DFT results

SevenNet-0+D3(BJ) (machine-learned potential) predicts that Ca₂InSbO₆ in R3, No. 146 has an elastic constant C44 of 60.80 GPa, a Hill-averaged Poisson ratio of 0.305, a longitudinal sound speed in the polycrystalline material of 6.333 km s⁻¹, a speed of sound (shear waves, polycrystal) of 3.356 km s⁻¹ and a Debye temperature from elastic wave velocities of 475.4 K. DFT (PBEsol) predicts that ScTa5 in C2/m has a Debye temperature from elastic wave velocities of 250.6 K. DFT (PBEsol) gives Au₂CdGeS₄ in Pmn2₁, No. 31 ((100) plane strained biaxially by -1.6%) a total energy per atom referenced to zero strain of 2.460 meV/atom and an average in-plane stress (σ_xx + σ_yy)/2 (tensile > 0) of -1.082 GPa. DFT (r2SCAN) predicts that Gd₂Pd₆In in P3̄m1, No. 164 has a Debye temperature from elastic wave velocities of 191.7 K. DFT (PBEsol) predicts that BaAuSn in Pmmm, No. 47 has a compression modulus of 45 GPa. rMGGAC gives 2H-niobium disulfide (+2% strain along [112̄0], no Poisson relaxation) a D(E) averaged from about 0.2 eV below to about 0.2 eV above E_F of 0.930 states/eV per atom. SevenNet-0 (machine-learned potential) predicts that Li₃BiO₄ in I4̄3m, No. 217 (cell parameters taken from Li₃NbO₄) has a longitudinal sound speed in the polycrystalline material of 5.127 km s⁻¹, a speed of sound (shear waves, polycrystal) of 2.601 km s⁻¹ and a Debye temperature from elastic wave velocities of 407.0 K. rSCAN gives CoPt₃ in P4/mmm, No. 123 a net magnetic moment μ of 0.81 μB per atom. In the lab, Co0.25Pt0.75 (Pm-3m) shows a saturation moment per atom of 0.61 μB.